{"compound": "BaZrN2", "space_group": "P4/nmm", "system": "under 4 GPa pressure", "method": "r²SCAN", "computed energy gap [eV]": 1.42, "expt.": "BaZrN2 (P4/nmm) at ambient pressure: band gap = 1.97 eV (polycrystal, optical absorption edge)"}